DFT results

compound & space group & measured & functional & remark & result \\
\hline
MoTiAs & #189 & - & MACE-MPA-0 (machine-learned potential) & - & elastic modulus C$_{44}$ 88.65 GPa; Hill-averaged Poisson ratio 0.324; polycrystalline P-wave velocity 6.219 km/s; transverse sound velocity v$_{t}$ of the polycrystalline aggregate 3.176 km/s; elastic Debye temperature θ$_{D}$ 425.5 K \\
PbMo$_{3}$Nb$_{3}$Ge & #146 & - & PET-OMAD-S (machine-learned potential) & - & elastic modulus C$_{44}$ 92.02 GPa; Hill-averaged Poisson ratio 0.308; polycrystalline P-wave velocity 5.315 km/s; transverse sound velocity v$_{t}$ of the polycrystalline aggregate 2.802 km/s; elastic Debye temperature θ$_{D}$ 364.5 K \\
Ir3Cu & I4/mmm & - & MACE-MPA-0 (machine-learned potential) & - & elastic modulus C$_{44}$ 156.8 GPa; Hill-averaged Poisson ratio 0.325; polycrystalline P-wave velocity 5.011 km/s; transverse sound velocity v$_{t}$ of the polycrystalline aggregate 2.554 km/s; elastic Debye temperature θ$_{D}$ 354.9 K \\
ZnAlCo$_{4}$Fe$_{2}$ & #129 & - & SevenNet-l3i5 (machine-learned potential) & - & elastic modulus C$_{44}$ 102.9 GPa; Hill-averaged Poisson ratio 0.368; polycrystalline P-wave velocity 5.557 km/s; transverse sound velocity v$_{t}$ of the polycrystalline aggregate 2.536 km/s; elastic Debye temperature θ$_{D}$ 374.2 K \\
Cu$_{2}$Pd$_{5}$Cr & #139 & - & MACE-MPA-0 (machine-learned potential) & not the ground state & elastic modulus C$_{44}$ 91.17 GPa; Hill-averaged Poisson ratio 0.335; polycrystalline P-wave velocity 4.604 km/s; transverse sound velocity v$_{t}$ of the polycrystalline aggregate 2.296 km/s; elastic Debye temperature θ$_{D}$ 314.9 K \\
Nb2RuAg3 & P63/mmc & - & PET-OMat-S (machine-learned potential) & - & elastic modulus C$_{44}$ 37.65 GPa; Hill-averaged Poisson ratio 0.372; polycrystalline P-wave velocity 4.525 km/s; transverse sound velocity v$_{t}$ of the polycrystalline aggregate 2.042 km/s; elastic Debye temperature θ$_{D}$ 264.3 K \\
LiNiGa6 & P4/mmm & - & MACE-MPA-0 (machine-learned potential) & - & elastic modulus C$_{44}$ 16.89 GPa; Hill-averaged Poisson ratio 0.348; polycrystalline P-wave velocity 3.805 km/s; transverse sound velocity v$_{t}$ of the polycrystalline aggregate 1.836 km/s; elastic Debye temperature θ$_{D}$ 234.2 K \\
Heusler SnNi$_{2}$U & - & - & r²SCAN & - & elastic modulus C$_{44}$ 43.93 GPa; Hill-averaged Poisson ratio 0.347; polycrystalline P-wave velocity 4.377 km/s; transverse sound velocity v$_{t}$ of the polycrystalline aggregate 2.120 km/s; elastic Debye temperature θ$_{D}$ 278.3 K \\
Cr$_{3}$Ta$_{2}$ & #139 & - & SevenNet-0 (machine-learned potential) & - & elastic modulus C$_{44}$ 8.28 GPa; Hill-averaged Poisson ratio 0.454 \\
NbAs & I41md & Debye temperature = 450 K (Weyl semimetal phase, single crystal, calorimetric, thermal relaxation calorimetry) & PBEsol & - & elastic modulus C$_{44}$ 92.56 GPa; Hill-averaged Poisson ratio 0.272; polycrystalline P-wave velocity 6.125 km/s; transverse sound velocity v$_{t}$ of the polycrystalline aggregate 3.427 km/s; elastic Debye temperature θ$_{D}$ 440.3 K \\
B$_{2}$AsSb & #160 & - & PET-OMAD-S (machine-learned potential) & - & elastic modulus C$_{44}$ 74.14 GPa; Hill-averaged Poisson ratio 0.206; hardness (Vickers, empirical estimate) 12.55 GPa; polycrystalline P-wave velocity 6.237 km/s; transverse sound velocity v$_{t}$ of the polycrystalline aggregate 3.795 km/s; elastic Debye temperature θ$_{D}$ 498.5 K \\
Al$_{2}$MnV & #123 & - & HSE06 & doubtful & elastic modulus C$_{44}$ 103.5 GPa; Hill-averaged Poisson ratio 0.225; polycrystalline P-wave velocity 6.777 km/s; transverse sound velocity v$_{t}$ of the polycrystalline aggregate 4.038 km/s; elastic Debye temperature θ$_{D}$ 546.2 K \\
FeNi9Zn2 & P4/mmm & - & PET-OMat-S (machine-learned potential) & - & elastic modulus C$_{44}$ 116.8 GPa; Hill-averaged Poisson ratio 0.304; polycrystalline P-wave velocity 5.663 km/s; transverse sound velocity v$_{t}$ of the polycrystalline aggregate 3.007 km/s; elastic Debye temperature θ$_{D}$ 447.0 K \\
Cs2PbCl5Br & I4mm & - & PET-MAD-S 1.6 (machine-learned potential) & - & elastic modulus C$_{44}$ 8.50 GPa; Hill-averaged Poisson ratio 0.241; polycrystalline P-wave velocity 2.320 km/s; transverse sound velocity v$_{t}$ of the polycrystalline aggregate 1.355 km/s; elastic Debye temperature θ$_{D}$ 138.9 K \\
ilmenite zinc tin trioxide & - & - & MACE-MPA-0 (machine-learned potential) & - & elastic modulus C$_{44}$ 22.68 GPa; Hill-averaged Poisson ratio 0.383; polycrystalline P-wave velocity 5.582 km/s; transverse sound velocity v$_{t}$ of the polycrystalline aggregate 2.430 km/s; elastic Debye temperature θ$_{D}$ 358.0 K \\
In$_{4}$Te$_{2}$SeS & #160 & - & PET-OMAD-S+D3(BJ) (machine-learned potential) & - & elastic modulus C$_{44}$ 14.89 GPa; Hill-averaged Poisson ratio 0.290 \\